First-principles data

intermetallic ZrVSn (P4/nmm) was studied in vdW-DF3-opt2 (remark: doubtful: it includes the strain energy of another functional's geometry), where its formation energy from the elements equals -0.30 eV per atom.
CaYAsS (R3m) was studied in PET-OMAD-S (machine-learned potential), where its compression modulus equals 66 GPa.
the potassium rubidium magnesium arsenide KRbMg2As2 (P4mm) was studied in r2SCAN meta-GGA, where its cell volume per atom equals 27.8 Å³/atom.
Within DFT (PBEsol), AlGaBAs3 (P3m1) (+1.5% biaxial strain parallel to (0001)) is found to have a strain energy of 4.560 meV per atom and an average in-plane stress (tensile positive) of 2.448 GPa.
the chromium copper telluride CrCuTe4 (P2/m) was studied in HSEsol, where its cell volume per atom equals 25.7 Å³/atom.
Cu3O (P-31m) was studied in r2SCAN+D4, where its DOS near EF (about ±0.2 eV) equals 0.206 states/eV per atom.
scheelite-type CaMoO4 (I41/a) (+1% biaxial strain in the (110) plane) was studied in DFT-LDA, where its cell volume per atom equals 12.5 Å³/atom. Experimentally, unstrained CaMoO4 (I41/a) has a volume of 12.99 Å³/atom (298 K, diffraction).
the tungsten hafnium niobium oxide WHfNbO6 (P1) was studied in DFT (PBEsol), where its formation energy from the elements equals -2.23 eV per atom.